According to r²SCAN, ordered PbZr0.4Ti0.6O3 (space group No. 35) has a volume of 13.6 Å³/atom.
At the PBEsol level, Ga3Te (space group No. 166) shows a volume of 21.8 Å³/atom.
In experiments on MoSi2 (I4/mmm), the volume is 13.42 Å³/atom (diffraction). According to r²SCAN, β-MoSi2 (space group P6222) has a volume of 13.3 Å³/atom.
According to r2SCAN+U, O4ScV2 (space group No. 141) has a volume of 11.3 Å³/atom.
According to r²SCAN, BaIn6Zn (space group No. 123) has a volume of 27.7 Å³/atom.
According to HSE06, CsCuS3Zr (space group No. 63) has a volume of 24.2 Å³/atom.
At the r²SCAN level, ErNbO6Sr2 (space group No. 14) shows a volume of 13.9 Å³/atom.
At the r²SCAN level, Fe8Si (space group I4/mmm) shows a volume of 11.7 Å³/atom.
As measured, AlAs (F-43m) has a volume of 22.67 Å³/atom (diffraction). At the r²SCAN level, AlAs shows a volume of 22.9 Å³/atom.
According to r²SCAN, Al10O19Si2 (space group No. 6) has a volume of 11.2 Å³/atom.
At the r2SCAN+U level, NbV3O8 (space group Pmma) shows a volume of 10.5 Å³/atom.
According to r²SCAN, ordered Hg0.8Zn0.2S (space group No. 160) has a volume of 24.7 Å³/atom.
Experiment gives NaSb (P21/c) a volume of 29.80 Å³/atom (diffraction). At the r²SCAN level, NaSb (space group No. 14) shows a volume of 29.8 Å³/atom.
According to r²SCAN, Cd3PdSr2 (space group No. 8) has a volume of 27.0 Å³/atom.
According to r²SCAN, BaGa2Rh2 (space group No. 70) has a volume of 21.6 Å³/atom.
Experiment gives NaO4V2 (C2/c) a volume of 11.58 Å³/atom (293 K, diffraction). At the r2SCAN+U level, NaO4V2 (space group No. 59) shows a volume of 11.9 Å³/atom.
At the r²SCAN level, Ni5SbZn2 (space group No. 139) shows a volume of 12.1 Å³/atom.
According to r²SCAN, AcHg6 (space group No. 123) has a volume of 28.2 Å³/atom.
Experiment gives AuCaP (P63/mmc) a volume of 20.47 Å³/atom (diffraction). At the r²SCAN level, AuCaP (space group No. 194) shows a volume of 20.8 Å³/atom.
According to r²SCAN, CaInY (space group No. 194) has a volume of 29.2 Å³/atom.
Experiment gives CrO3Sm (Pm-3m) a volume of 11.50 Å³/atom (diffraction). At the r2SCAN+U level, CrO3Sm (space group No. 62) shows a volume of 11.3 Å³/atom.
At the r2SCANh level, PrLuO3 (space group Pnma) shows a volume of 14.4 Å³/atom.
At the r²SCAN level, In6Sn (space group R-3) shows a volume of 26.9 Å³/atom.
At the r²SCAN level, Ti4MoSe4 (space group I4/m) shows a volume of 18.0 Å³/atom.